First-principles data

Crystal  Space group  Case  measured  Theory  Volume [Å3/atom]
Heusler Co$_{2}$MnSi  No. 225  -  volume 11.09 Å³/atom (diffraction)  AM05  10.7
orthorhombic hafnium nickel silicide HfNiSi$_{2}$  No. 31  -  -  DFT-PBEsol  13.8
orthorhombic ordered In$_{0.5}$Ga$_{0.5}$Se  No. 23  -  -  SevenNet-0 (machine-learned potential)  26.9
NaMnBi  P4/nmm  -  -  DFT-PBE  25.7
T′-praseodymium cuprate  No. 139  at 2.5 GPa  Pr2CuO4 (I4/mmm) at ambient pressure: volume 13.69 Å³/atom (diffraction)  PET-OMat-S (machine-learned potential)  14.0
TiWO5  I4mm  -  -  PET-MAD-S 1.6+D3(BJ) (machine-learned potential)  17.1
orthorhombic CaIrS$_{2}$O  No. 63  at 10 GPa  -  MACE-MPA-0+D3(BJ) (machine-learned potential)  14.6
tetragonal sodium gold chloride NaAuCl$_{2}$  No. 123  -  -  WC  20.8